aragonite-type PbCO3: theory against experiment

Highest zone-center phonon (calculated without LO-TO splitting): experiment: 1477 cm⁻¹ (298 K, Raman spectroscopy) | calculated: PBEsol 1476 cm⁻¹; r2SCAN 1493 cm⁻¹
Formation energy: experiment: -699.2 kJ/mol, or -1.449 eV/atom (formation enthalpy, cerussite, 298.15 K); -700 kJ/mol, or -1.451 eV/atom (formation enthalpy, cerussite, 298 K) | calculated: r2SCANh -1.488 eV/atom; rev-vdW-DF2 -1.483 eV/atom; RPA, on the r2SCAN structure -1.48 eV/atom; r2SCAN -1.494 eV/atom; HSE06 -1.398 eV/atom; r2SCAN+D3 -1.512 eV/atom; BEEF-vdW, with its ensemble's spread -1.421 eV/atom; MACE-MPA-0 (machine-learned potential) -1.581 eV/atom; rVV10 -1.505 eV/atom; LDA -1.633 eV/atom; PBE -1.393 eV/atom; PBE0 -1.411 eV/atom; PBEsol -1.442 eV/atom; HSE06+D3 -1.421 eV/atom